## AgBSe2, neutral selenium vacancy (4-fold site) in a sheet, 32-site supercell
hybrid DFT (HSE06) results
theoretical widest gap near the Fermi level: 1.819 eV
theoretical gap between filled and empty levels: 1.819 eV

## Sr2PdNiAs4 (Amm2), (010) surface, 11.1 Å film
hybrid DFT (HSE06) results
theoretical band gap: 0.00 eV

## orthorhombic Au2Al (Cmc2_1)
DFT (r2SCAN) results
volume: 17.2 Å³ per atom

## trigonal TaMo5 (P-3m1), (11-20) surface plane, 6.7 Å thin film
DFT (r2SCAN) results
work function: 4.73 eV

## pyrite-type MgO2, germanium replacing magnesium, 1 out of 16
DFT (LDA) results
remark: doubtful: it includes the strain energy of another functional's geometry
substitution energy: 4.68 eV

## LiPdH (P4/mmm), neutral O interstitial, 48-atom cell, from the pure elements
hybrid DFT (HSE06) results
remark: doubtful: it includes the strain energy of another functional's geometry
defect formation energy: -2.10 eV

## PdAuO2 (P63/mmc)
DFT (r2SCAN) results
density of states within about 0.4 eV of the Fermi level: 0.567 states/eV per atom

## orthorhombic RuNi3Al4 (Cmmm), gold replacing ruthenium, 1 out of 4
DFT-PBEsol results
substitution energy: 1.01 eV

## cubic InN
CAM-B3LYP results
theoretical widest gap near the Fermi level: 3.214 eV
theoretical gap between filled and empty levels: 3.214 eV
measured: band gap 0.61 eV (zincblende, direct)

## TaPt9Cu2 (P4/mmm)
HSE12 results
density of states within about 0.4 eV of the Fermi level: 0.576 states/eV per atom

## rhombohedral CoPdSi4 (R-3m), (11-20) surface plane, 5.8 Å thin film
GAM results
remark: doubtful: the cell's symmetry or starting geometry may have kept it from a lower structure
density of states within about 0.2 eV of the Fermi level: 0.520 states/eV per atom

## orthorhombic AgAl3 (Pmmn)
WC results
density of states within about 0.2 eV of the Fermi level: 0.298 states/eV per atom

## rhombohedral SrCu (R-3m), (11-20) surface plane, 4.3 Å thin film
optB88-vdW results
work function: 2.90 eV

## D023 MgAg3, (100) surface plane, 10.2 Å thin film
DFT-PBEsol results
surface energy: 1.14 J/m²

## moissanite-6H (SiC), fluorine replacing carbon (site 1 of 3), 1 out of 24
hybrid DFT (HSE06) results
remark: doubtful: the cell, or its vacuum, may be too small for this result
theoretical widest gap near the Fermi level: 1.752 eV
measured: undoped SiC (6-layer polytype, P63mc): band gap 3.02 eV (an indirect gap, less the exciton's binding energy, at 4.2 K, by photoluminescence)

## SnTi3O7 (P21/m)
hybrid DFT (HSE06) results
theoretical widest gap near the Fermi level: 2.524 eV
theoretical gap between filled and empty levels: 2.524 eV

## Sc2Ni2Zn, (010)-oriented slab, ~8 Å thick, indexed on the ordered crystal's axes, outermost Ni replaced by Pt
hybrid DFT (HSE06) results
net moment: 0.08 μB per atom

## monoclinic YSc5S6 (C2/m)
r²SCAN+SOC results
volume: 18.3 Å³ per atom

## tetragonal Mo4BSi (P4/mcc)
optB88-vdW results
remark: doubtful: it includes the strain energy of another functional's geometry
energy of formation: -0.20 eV per atom

## monoclinic Hf2Nb3TiC6 (C2/m), (100) surface plane, 9.5 Å thin film
r²SCAN+SOC results
remark: doubtful: it includes the strain energy of another functional's geometry
surface energy: 3.61 J/m²

## rhombohedral Fr3Ag3Sb2 (R-3m), cadmium replacing silver, 1 out of 12
MS-B86bl results
remark: doubtful: it includes the strain energy of another functional's geometry
substitution energy: 0.69 eV

## rhombohedral BaPdGe2 (R-3m)
WC results
density of states within about 0.2 eV of the Fermi level: 0.357 states/eV per atom
mean Fermi velocity: 5.707 10⁵ m/s

## orthorhombic In4GaAsSb4 (Imm2)
hybrid DFT (HSE06) results
remark: doubtful: it includes the strain energy of another functional's geometry
energy of formation: -0.24 eV per atom

## hexagonal Mg3PtGa3Ge2 (P-62m)
DFT (r2SCAN) results
density of states within about 0.4 eV of the Fermi level: 0.192 states/eV per atom

## rhombohedral Al6C3N2 (R-3m), selenium replacing nitrogen, 1 out of 8
DFT (r2SCAN) results
lattice constant a: 3.297 Å
lattice constant c: 40.68 Å
mean distance from the doped site to its 4 nearest neighbours: 2.318 Å
change in volume per atom: 3.554 %

## Co4NiAl5 (P4/mmm), (110) surface, 8.0 Å film
hybrid DFT (HSE06) results
remark: doubtful: it includes the strain energy of another functional's geometry
surface energy: 2.28 J/m²

## monoclinic HfTiMo2N2 (Pm), neutral molybdenum vacancy (site 1 of 2), vs. pure elements, 24 atoms/cell
hybrid DFT (HSE06) results
remark: doubtful: it includes the strain energy of another functional's geometry
defect formation energy: 2.34 eV

## orthorhombic Ag2S (P2_12_12_1), (001) surface plane, 10.6 Å thin film
HISS results
theoretical band gap: 1.17 eV
measured: bulk Ag2S (P21/c): band gap 1.14 eV

## monoclinic MgPbBr4 (P2/m)
LDA (VWN) results
theoretical smallest direct gap: 3.342 eV

## monoclinic Pt2NiCuAl6 (Cm), (010) surface plane, 4.1 Å thin film
hybrid DFT (HSE06) results
remark: doubtful: it includes the strain energy of another functional's geometry
surface energy: 1.56 J/m²

## tetragonal InAl4Sb5 (I-4m2), neutral aluminum self-interstitial, vs. pure elements, 30 atoms/cell
optB88-vdW results
remark: doubtful: it includes the strain energy of another functional's geometry
defect formation energy: 2.26 eV

## Sc2FePt (Fm-3m), neutral Sc vacancy, 32-atom cell
hybrid DFT (HSE06) results
density of states within about 0.4 eV of the Fermi level: 0.323 states/eV per atom